First-principles data

At the r²SCAN+D3(BJ) level, orthorhombic SiSe$_2$ (+3% biaxial strain in the (001) plane) shows a calculated band gap of 2.23 eV. When unstrained SiSe2 (phase not stated) is measured, the band gap is 2.4 eV.

According to HISS, YRh$_2$GeP in I4mm has a calculated band gap of 0.00 eV.

According to HSE06+D3, GaCl$_3$ in P-1 (at 2 GPa) has a calculated band gap of 5.38 eV.

According to DFT-LDA, PtCuGaIn in F-43m has a calculated band gap of 0.00 eV.

According to PBEsol+DMFT, ZnMnPd$_6$ in P4/mmm has a calculated band gap of 0.00 eV.

According to DFT-LDA, Ti2Ir2CoCuAl2 in P-4m2 (spins up-up-down) has a calculated band gap of 0.00 eV.

According to v2-sregTM, SrNiCuSi in P6$_3$mc (+1.6% uniaxial strain along [11-20], other dimensions held) has a calculated band gap of 0.00 eV.

At the r²SCAN0 level, C$_4$Se$_6$ in P2$_1$/c shows a calculated band gap of 2.60 eV.

According to MN12-SX, YBi$_2$Cu$_3$O$_6$ in C2/m has a calculated band gap of 2.84 eV.

At the r2SCAN meta-GGA level, NpMn$_2$Ge$_2$ in I4/mmm (remark: not the ground state) shows a calculated band gap of 0.00 eV.

At the DFT-LDA level, YZn$_2$Tl in Cmcm shows a calculated band gap of 0.00 eV.

At the r2SCAN meta-GGA level, double perovskite LiLa$_2$RuO$_6$ (+1.2% biaxial strain in the (001) plane) shows a calculated band gap of 1.00 eV.

At the HSE06 hybrid DFT level, Zn$_3$CdSn$_2$O$_6$ in P4mm shows a calculated band gap of 0.91 eV.

According to HSE06 hybrid DFT, Nd2CoO4 in I4/mmm (remark: doubtful: the run may have ended in a false, metastable or unconverged electronic or spin state) has a calculated band gap of 0.00 eV.

At the DD-RSH-CAM level, C$_2$H$_2$N$_6$O$_4$ in P2$_1$/c (at 1.5 GPa) shows a calculated band gap of 7.07 eV.

At the HISS level, C34H44 in P-1 (at 1.5 GPa) shows a calculated band gap of 2.25 eV.

According to GGA-PBEsol, Sc$_2$Ni$_3$MnGe$_4$ in P-4m2 (on the lattice of Y2Ni3MnGe4) has a calculated band gap of 0.00 eV.

At the rVV10 level, SbI$_3$ in P-31m (on the lattice of RuI3) shows a calculated band gap of 1.00 eV. As measured, unstrained SbI3 (R-3) has a band gap of 2.3 eV.

At the HSE06 hybrid DFT level, PdCo3SiGe3 in Cm (-1.6% biaxial strain in the (100) plane) shows a calculated band gap of 0.00 eV.

According to r²SCAN+rVV10, cubic perovskite CaRuO$_3$ has a calculated band gap of 0.00 eV. Measurements on CaRuO3 (Pnma) find a band gap of 0 eV (a metal, no gap).

At the MGGAC level, KLiCrO$_4$ in I-4 (+2% biaxial strain in the (001) plane) shows a calculated band gap of 3.48 eV.

According to GGA-PBEsol, Co$_2$Ga$_3$ in P-4c2 has a calculated band gap of 0.00 eV.

According to HSE06 hybrid DFT, W2Mo2SeTe7 in P3m1 has a calculated band gap of 0.77 eV.

At the HSE06 hybrid DFT level, Ba$_3$SiS$_4$O in R3m (at 1.5 GPa) shows a calculated band gap of 3.87 eV.

At the DFT-LDA level, C4H6Cl10Ge4 in P-1 (-1% uniaxial strain along [010]) shows a calculated band gap of 3.94 eV.

At the GGA-PBEsol level, YAlGeO$_5$ in Pbam (+1.5% biaxial strain in the (010) plane) shows a calculated band gap of 3.93 eV.

At the HSE06 hybrid DFT level, UIr$_2$Si$_2$ in I4/mmm shows a calculated band gap of 0.00 eV. Experiment gives UIr2Si2 (CaBe2Ge2 type, P4/nmm) a band gap of 0 eV (a metal, no gap).

At the DFT-LDA level, PtSbS in P213 (at 2 GPa) shows a calculated band gap of 0.00 eV. As measured, PtSbS (P213) at ambient pressure has a band gap of 0 eV (a metal, no gap).

At the r2SCAN meta-GGA level, Y3Au2Ag3 in P-62m shows a calculated band gap of 0.00 eV.

According to r²SCAN+rVV10, Nb$_8$Mn in I4/mmm has a calculated band gap of 0.00 eV.

According to PBEsol+DMFT, CrPt in Pmma (-1% biaxial strain in the (001) plane) has a calculated band gap of 0.00 eV.

According to MVS, Gd$_2$MoO$_2$ in I4/mmm (on the lattice of Gd2BiO2) has a calculated band gap of 0.00 eV.